Simulation summary

TiMoSi2C4 (P3m1, trigonal); r2SCAN+SOC; cell volume per atom 12 Å³ per atom
Ni3Te4 (C2/m, monoclinic); DFT-LDA; cell volume per atom 19 Å³ per atom
NbC (P-6m2, hexagonal); r²SCAN; cell volume per atom 12 Å³ per atom [expt.: NbC (Fm-3m): volume 11.16 Å³/atom (diffraction)]
Ti4BC (Imma, orthorhombic); r²SCAN; cell volume per atom 14 Å³ per atom
Na2N2F (C2/m, monoclinic); GGA-PBEsol; cell volume per atom 13 Å³ per atom
IrNi7 (Fm-3m); OFR2; cell volume per atom 11 Å³ per atom
PbO2 (I4_1/amd, tetragonal), (100) in-plane biaxial strain of +3%; HSE; cell volume per atom 16 Å³ per atom [expt.: unstrained PbO2 (P42/mnm): volume 13.87 Å³/atom (diffraction)]
B20 CoSi (P213), -1.5% biaxial strain in the (110) plane; GFN1-xTB (tight binding); cell volume per atom 11 Å³ per atom